Compound; Symmetry; System; Method; Remark; Calculated direct band gap [eV]; lab value
CdSnTe3; R3m, no. 160; (11-20) surface, 4.4 Å film; r²SCAN; -; 1.404; -
scheelite-type zirconium germanate; -; (001) surface, 5.3 Å film; HSE06@PBE; -; 5.819; -
wurtzite aluminum antimonide; -; (11-20) surface, 13.0 Å film; r²SCAN; -; 1.516; bulk AlSb (F-43m): smallest direct gap = 2.3 eV (300 K)
α-PtO2; P-3m1; -; LDA (VWN); -; 1.878; -
Bi3SbTe6; Pm; -; rev-vdW-DF2; -; 0.199; -
lithium hydroxide (LiOH); P4/nmm, no. 129; two-dimensional crystal, 4 layers; r2SCAN+D3(BJ); -; 4.624; -
SnGe2Te3; Cm, no. 8; (010) surface, 4.2 Å film; HSE06@PBE; -; 1.109; -
In3P2As; Imm2, no. 44; (100) surface, 6.3 Å film; HSE06@PBE; -; 1.528; -
hexagonal-diamond Ge; P63/mmc; (10-10) surface, 6.9 Å film, hydrogen-capped; DFT-LDA; -; 1.040; -
SnSi5; Imm2, no. 44; -; DFT-LDA; -; 0.517; -
GeSiO4; I41md, no. 109; (110) surface, 6.5 Å film; GGA-PBEsol; -; 3.032; -
BeZnSTe; Cm; (010) surface, 3.9 Å film; GGA-PBEsol; -; 3.166; -
SnPtS2Se2; Pm, no. 6; -; HSE06@PBE; -; 1.036; -
Ga2AlP3; Imm2; (010) surface, 17.5 Å film; MS2; -; 1.981; -
HfSnO4; Cmmm, no. 65; (100) surface, 6.7 Å film; HSE06@PBE; -; 3.602; -
Si3Ge2Sn; Imm2, no. 44; (010) surface, 6.0 Å film, hydrogen-capped; HSE06@PBE; -; 1.749; -
MgZnO2; R-3m; (11-20) surface, 6.1 Å film; HSE; -; 2.511; MgZnO2 (alloy, P63mc): band gap = 4.5 eV (film)
GeSi2; C2/m, no. 12; (001) surface, 4.5 Å film, hydrogen-capped; HSE06@PBE; -; 2.648; -
PbSnO2; I-4m2, no. 119; -; vdW-DF2; -; 0.691; -
Sb4SeTe5; P2/m, no. 10; two-dimensional crystal, 2 layers; PBE+D3(BJ); -; 0.423; -
GeSiC2; R3m, no. 160; (11-20) surface, 6.3 Å film, hydrogen-capped; HSE06@PBE; -; 3.498; -
Ge2Si; Pmn21; (100) surface, 7.8 Å film, hydrogen-capped; RPBE; -; 1.258; -
rhombohedral bismuth telluride; R-3m, no. 166; -; HSE06@PBE; -; 0.759; smallest direct gap = 0.18 eV
beta-copper(I) chloride; -; (11-20) surface, 7.4 Å film; HSE; -; 3.023; bulk CuCl (F-43m): band gap = 3.3 eV
MgHgTe2; R3m, no. 160; (11-20) surface, 9.2 Å film; revTPSS; -; 1.467; -
alpha-cristobalite SiO2; P41212; (100) surface, 10.2 Å film; HSE06@PBE; -; 4.138; bulk SiO2 (P42/mnm): optical gap = 8.75 eV (single crystal, 290 K, optical absorption threshold)
In2O3; C2/m; -; PBE0+D3(BJ); -; 2.954; In2O3 (Ia-3): optical gap = 3.75 eV (undoped)
CdSnAs2; R-3m; (11-20) surface, 4.0 Å film; GGA-PBEsol; -; 1.385; bulk CdSnAs2 (chalcopyrite, I-42d): band gap = 0.26 eV (0 K)
BiSbI6; R3; sheet, 2 layers; HSE06@PBE; -; 2.869; -
Ga3PAsSb; Cm; -; GGA-PBE; doubtful: the gap is so narrow that the bands may be crossed or inverted; 0.097; -
CdZnTe2; P3m1, no. 156; (11-20) surface, 6.6 Å film; HSE; -; 2.834; -
Fe2P-type barium chloride; -; (10-10) surface, 6.9 Å film; GGA-PBEsol; -; 5.253; -